Computed values

| Compound | Space group | System | Theory | Remark | Result | experiment |
|---|---|---|---|---|---|---|
| BaCuO2 | Cmmm | - | PBEsol+DMFT | - | highest long-lived on-site d-electron moment in the paramagnetic (PM) phase 0.099 Bohr magnetons; instantaneous d-shell moment (maximum over sites) 0.674 Bohr magnetons; quasi-particle mass in units of the bare band mass 1.223 | - |
| C1 N1 Nb1 Ti1 | R3m | - | HSE | without LO-TO splitting | highest-frequency Γ mode without LO–TO splitting 685 cm-1 | - |
| Bi1 Ir1 Ti1 | F-43m | at 2 GPa | vdW-DF-cx | - | cell volume per atom 20 Å^3/atom | - |
| Cd1 S1 | P4_2/mnm | - | r²SCAN | - | lattice constant a 7.129 Å; lattice constant c 4.197 Å; mass density 4.500 g/cc; mean nearest-neighbour distance 2.516 Å; minimum first-shell distance around S 2.516 Å; longest S bond length in the first coordination shell 2.584 Å | Cd1 S1 (P63mc): density = 4.87 g/cm³ |
| Mn1 O1 | Cmc2_1 | -1% biaxial strain in the (001) plane | GGA-PBEsol | doubtful: it relaxed to a cell whose proportions differ from the given one's by over 8% | total magnetic moment per atom 0.0 μB/atom | - |
| Cd1 Mn1 S2 | Pmm2 | - | MACE-MPA-0 (machine-learned potential) | not the ground state; without LO-TO splitting | highest-frequency Γ mode without LO–TO splitting 285 cm-1 | - |
| Mg2Al2S3Te2 | P-3m1 | - | rev-vdW-DF2 | - | lowest optical phonon frequency at Γ (imaginary shown as negative) 31.90 cm-1 | - |
| Ag1 In1 Pt2 | P4/mmm | - | LDA | - | Debye characteristic temperature from elastic data 278.8 K | - |
| YMoN3 | Pmc21 | - | r2SCAN-L | - | cell volume per atom 13 Å^3/atom | - |
| Br4 In1 K3 | I4/mmm | +3.6% biaxial strain in the (001) plane | DSH | - | theoretical minimum direct energy gap 4.685 eV | - |
| CoNi2Al3 | P4/mmm | - | GGA-PBEsol | - | near-Fermi-level density of states (DOS, window half-width ≈ 0.2 eV) 0.505 states/eV per atom; Voigt–Reuss–Hill shear modulus 88.36 GPa; E_Hill 227.6 GPa; elastic constant C11 253.4 GPa; elastic constant C12 135.2 GPa; elastic constant C13 151.4 GPa | - |
| Cd1 Co1 O1 S1 | P4/nmm | - | WC | - | near-Fermi-level density of states (DOS, window half-width ≈ 0.2 eV) 0.549 states/eV per atom; spin polarization around the Fermi energy -22.94 %; maximum local spin moment 0.601 Bohr magnetons | - |
| spinel ZnGa2O4 | Fd-3m | -1% uniaxial strain along [111] | r2SCAN+D3(BJ)-ATM | without LO-TO splitting | highest-frequency Γ mode without LO–TO splitting 719 cm-1 | unstrained ZnGa2O4 (Fd-3m): highest zone-centre phonon = 706 cm⁻¹ (powder, Raman) |
| C1 Ge1 Sn2 | P6_3mc | -1.2% biaxial strain in the (10-10) plane | r²SCAN | - | cell volume per atom 22 Å^3/atom | - |
| Cu7 In1 | Fm-3m | - | revTPSS | - | ΔEf 0.0 eV per atom | - |
| Ag1 Mo4 Ta1 W2 | P4/mmm | - | HISS | - | theoretical Eg 0.0 eV | - |